{"formula": "FrRbK2OCl2", "sg": "I4mm", "xc": "DFT-PBEsol", "formation energy [eV/atom]": -1.57}
{"formula": "MnGaP2O8", "sg": "C2", "case": "on the lattice of AlGaP2O8", "xc": "r2SCAN+rVV10", "magnetic moment per atom [μ_B/atom]": 0.33}
{"formula": "tetragonal Ti2Ru3RhAl2", "sg": "P4/mmm", "xc": "r2SCAN+SOC", "formation energy [eV/atom]": -0.93}
{"formula": "rhombohedral MgGaAlO4", "sg": "R3m", "case": "at the lattice parameters of MgInAlO4", "xc": "r2SCAN+rVV10", "calculated VBM–CBM gap [eV]": 2.91}
{"formula": "MnCo2Al", "sg": "Fm-3m", "case": "+2.4% biaxial strain in the (111) plane", "observed": "MnCo2Al (Fm-3m): net moment = 1 μB/atom (at 4.2 K, by magnetometry, on a polycrystal)", "xc": "OFR2", "magnetic moment per atom [μ_B/atom]": 1.01}
{"formula": "hexagonal RbYS2", "sg": "P6_3/mmc", "case": "under biaxial strain of +2.25% in the (10-10) plane", "xc": "DFT-PBEsol", "softest optical mode frequency at q = 0 (negative if unstable) [1/cm]": 42.32}
{"formula": "TeSe3O12", "sg": "P2", "case": "+4.5% shear strain between [001] and [010]", "xc": "CHGNet 0.3.0 (machine-learned potential)", "strain energy per atom [meV/atom]": 2.882, "shear stress τ [GPa]": 1.745}
{"formula": "BaCaPd4Zn4", "sg": "Cmmm", "xc": "MACE-MPA-0 (machine-learned potential)", "isotropic shear modulus μ (Hill approximation) [GPa]": 16.39, "VRH-averaged elastic modulus E [GPa]": 45.10, "frequency of the highest optical mode at Γ in the computed cell [1/cm]": 178.2, "E_mix (ref. CaPd2Zn2 and BaPd2Zn2, both I4/mmm) [meV/atom]": 13.54, "νH": 0.376, "vL (polycrystal) [km/s]": 3.452}
{"formula": "ZnPt5P", "sg": "P4/mmm", "xc": "DFT-r2SCAN", "V/N [Å^3/atom]": 15.0}
{"formula": "SrCa4O5", "sg": "C2/m", "case": "-1.6% biaxial strain in the (001) plane", "xc": "DFT-r2SCAN", "static εr": 14.8}
{"formula": "tetragonal ZrIr2Zn", "sg": "P4/mmm", "xc": "DFT-r2SCAN", "ρ(300 K) [μΩ-cm]": 9.7}
{"formula": "cubic Sc3AlIr4", "sg": "Im-3m", "xc": "PET-OMAD-S (machine-learned potential)", "bulk elastic modulus [GPa]": 182}
{"formula": "γ-Si3N4", "sg": "Fd-3m", "case": "+4.5% uniaxial strain along [111]", "observed": "unstrained Si3N4 (Fd-3m): band gap = 5.05 eV", "xc": "DFT-HSE06", "calculated lowest direct band-gap energy E_dir [eV]": 4.325}
{"formula": "monoclinic BaPb2V6O18", "sg": "C2", "case": "strained +3% in shear between [001] and [010]", "xc": "PET-OMAD-S+D3(BJ) (machine-learned potential)", "strain energy per atom [meV/atom]": 0.864, "shear stress τ [GPa]": 0.633}
{"formula": "rhombohedral ZnCd4S2Se3", "sg": "R3m", "case": "under biaxial strain of +2% in the (0001) plane", "xc": "DFT-HSE06", "calculated VBM–CBM gap [eV]": 1.55}
{"formula": "orthorhombic GaAl3As3P", "sg": "Pmm2", "xc": "DFT-PBEsol", "formation energy [eV/atom]": -0.43}
{"formula": "Cs2LiInF6", "sg": "P-3m1", "xc": "PET-MAD-S 1.6 (machine-learned potential)", "remark": "without LO-TO splitting", "maximum zone-center phonon frequency (no LO-TO splitting) [1/cm]": 516}
{"formula": "L12 Pt3Mg", "xc": "vdW-DF2", "remark": "without LO-TO splitting", "maximum zone-center phonon frequency (no LO-TO splitting) [1/cm]": 229}
{"formula": "monoclinic LiAg2Al3O6", "sg": "C2/m", "xc": "DFT-r2SCAN", "static εr": 10.1}
{"formula": "hexagonal diamond silicon", "sg": "P6_3/mmc", "case": "(11-20) biaxial strain, ε∥ = +2%, ε⊥ = 0", "observed": "unstrained Si (4-layer polytype, P63/mmc): highest zone-centre phonon = 516 cm⁻¹ (powder, Raman at room temperature)", "xc": "DFT-HSE06", "remark": "without LO-TO splitting", "maximum zone-center phonon frequency (no LO-TO splitting) [1/cm]": 508}
{"formula": "monoclinic Sc2AlN3", "sg": "P2/m", "xc": "PET-OMAD-S (machine-learned potential)", "V/N [Å^3/atom]": 10.3}
{"formula": "tetragonal BeAl2SiN4", "sg": "I-42m", "xc": "PET-OMAD-S (machine-learned potential)", "V/N [Å^3/atom]": 9.4}
{"formula": "GaAlAsSb", "sg": "Pmc21", "case": "+1% biaxial strain in the (100) plane", "xc": "DFT (LDA)", "softest optical mode frequency at q = 0 (negative if unstable) [1/cm]": 50.07}
{"formula": "A15 Mo3Sn", "xc": "r2SCAN+rVV10", "electronic density of states near the Fermi level (within about 0.2 eV) [states/eV per atom]": 0.561}
{"formula": "rhombohedral calcium chloride (CaCl2)", "sg": "R-3m", "observed": "CaCl2 (Pnnm): volume = 28.09 Å³/atom (diffraction)", "xc": "r2SCAN+D3(BJ)", "V/N [Å^3/atom]": 27.2}
{"formula": "CdThF6", "sg": "Fm-3m", "xc": "DFT-HSE06", "remark": "without LO-TO splitting", "maximum zone-center phonon frequency (no LO-TO splitting) [1/cm]": 587}
{"formula": "orthorhombic KGa2F7", "sg": "Cmmm", "xc": "MS-PBEl", "electron effective mass [mₑ]": 0.47}
{"formula": "orthorhombic Ba4PCl5", "sg": "Immm", "xc": "MACE-MPA-0 (machine-learned potential)", "formation energy [eV/atom]": -2.28}
{"formula": "corundum-type vanadium sesquioxide", "sg": "R-3c", "xc": "DFT-r2SCAN", "remark": "without LO-TO splitting", "maximum zone-center phonon frequency (no LO-TO splitting) [1/cm]": 570}
{"formula": "trigonal TiWCrC3", "sg": "P3m1", "case": "at the lattice parameters of TiWTaC3", "xc": "optB88-vdW", "magnetic moment per atom [μ_B/atom]": 0.35}
{"formula": "orthorhombic TiRuPtCu", "sg": "Pmmm", "xc": "DFT-HSE06", "remark": "doubtful: it includes the strain energy of another functional's geometry", "formation energy [eV/atom]": -0.56}
{"formula": "In2Ga3AsBi4", "sg": "R3m", "xc": "DFT (LDA)", "V/N [Å^3/atom]": 31.3}